Band gap: theory against experiment

### tetragonal CsPb2Cl5
| source | value | notes |
|---|---|---|
| DD-RSH-CAM with spin-orbit coupling | 5.19 eV | calculated |
| DFT-PBEsol | 3.69 eV | calculated |
| DFT (r2SCAN) | 4.26 eV | calculated |
| DFT-PBE | 3.84 eV | calculated |
| PBE0 | 5.52 eV | calculated |
| expt. | 4.27 eV | optical gap, from a direct Tauc plot, at an unstated temperature, by optical absorption, on a thin single-crystal plate |
| expt. | 4.27 eV | optical gap, tetragonal layered, optical absorption |

### BiB2O4F (P32)
| source | value | notes |
|---|---|---|
| GW (G₀W₀@r²SCAN) | 6.93 eV | calculated |
| hybrid DFT (HSE06) | 5.95 eV | calculated |
| DFT (r2SCAN) | 4.97 eV | calculated |
| expt. | 4.43 eV | powder, 295 K, UV-Vis diffuse reflectance |

### NbO (Pm-3m)
| source | value | notes |
|---|---|---|
| hybrid DFT (HSE06) | 0.00 eV | calculated |
| DFT (r2SCAN) | 0.00 eV | calculated |
| DFT (LDA) | 0.00 eV | calculated |
| DFT-PBE | 0.00 eV | calculated |
| HSEsol+SOC | 0.00 eV | calculated |
| expt. | 0 eV | NaCl type, a metal, no gap |

### CsPbPSe4 (Pnma)
| source | value | notes |
|---|---|---|
| r²SCAN+rVV10 | 1.91 eV | calculated |
| hybrid DFT (HSE06) | 2.35 eV | calculated |
| expt. | 2.08 eV | orthorhombic |

### C15 TaV2 (Fd-3m)
| source | value | notes |
|---|---|---|
| DFT (r2SCAN) | 0.00 eV | calculated |
| DFT (LDA) | 0.00 eV | calculated |
| OFR2 | 0.00 eV | calculated |
| DFT-PBE | 0.00 eV | calculated |
| MS-B86bl | 0.00 eV | calculated |
| expt. | 0 eV | C-15, a metal, no gap |

### cubic double perovskite Cs2AgInBr6
| source | value | notes |
|---|---|---|
| PBE0 | 1.88 eV | calculated |
| DFT-PBEsol | 0.00 eV | calculated |
| DFT (LDA) | 0.00 eV | calculated |
| DFT (r2SCAN) | 0.72 eV | calculated |
| DFT-PBE | 0.21 eV | calculated |
| expt. | 2.36 eV | optical gap, powder, diffuse reflectance |

### BiRhO3 (Pnma)
| source | value | notes |
|---|---|---|
| DFT (r2SCAN) | 0.64 eV | calculated |
| DFT-PBEsol | 0.32 eV | calculated |
| hybrid DFT (HSE06) | 1.71 eV | calculated |
| GW (G₀W₀@r²SCAN) | 1.22 eV | calculated |
| r²SCAN+rVV10 | 0.65 eV | calculated |
| expt. | 1.3 eV | powder, diffuse reflectance |

### Lu3Ru4Ge13 (Pm-3n)
| source | value | notes |
|---|---|---|
| DFT (r2SCAN) | 0.00 eV | calculated |
| DFT-PBEsol | 0.00 eV | calculated |
| expt. | 0 eV | cP40 (Pr3Rh2Sn13 type), a metal, no gap |

### Al4SiC4 (P63mc)
| source | value | notes |
|---|---|---|
| hybrid DFT (HSE06) | 1.93 eV | calculated |
| DFT-PBE | 1.10 eV | calculated |
| GW (G₀W₀@r²SCAN) | 2.21 eV | calculated |
| mBJ | 1.81 eV | calculated |
| PBE0 | 2.66 eV | calculated |
| expt. | 2.5 eV | hexagonal wurtzite-type Al4SiC4, phase modulated spectroscopic ellipsometry |

### CuTe2I (P21/c)
| source | value | notes |
|---|---|---|
| DFT (LDA) | 0.69 eV | calculated |
| hybrid DFT (HSE06) | 1.46 eV | calculated |
| DFT (r2SCAN) | 0.90 eV | calculated |
| DFT-PBE | 0.91 eV | calculated |
| DFT-PBEsol | 0.78 eV | calculated |
| expt. | 1.2 eV | optical gap, single crystal, 298 K, spectral reflectance |

### AuAl (P21/m)
| source | value | notes |
|---|---|---|
| DFT-PBE | 0.00 eV | calculated |
| hybrid DFT (HSE06) | 0.00 eV | calculated |
| DFT (LDA) | 0.00 eV | calculated |
| rev-vdW-DF2 | 0.00 eV | calculated |
| DFT-PBEsol | 0.00 eV | calculated |
| expt. | 0 eV | monoclinic B31, metallic, no gap |

### 2H-SiC (P63mc)
| source | value | notes |
|---|---|---|
| DFT (r2SCAN) | 2.66 eV | calculated |
| GW (G₀W₀@r²SCAN) | 3.51 eV | calculated |
| GW (G₀W₀@PBEsol) | 3.14 eV | calculated |
| GW (G₀W₀@HSE06) | 3.53 eV | calculated |
| hybrid DFT (HSE06) | 3.17 eV | calculated |
| expt. | 3.33 eV | 2H, indirect |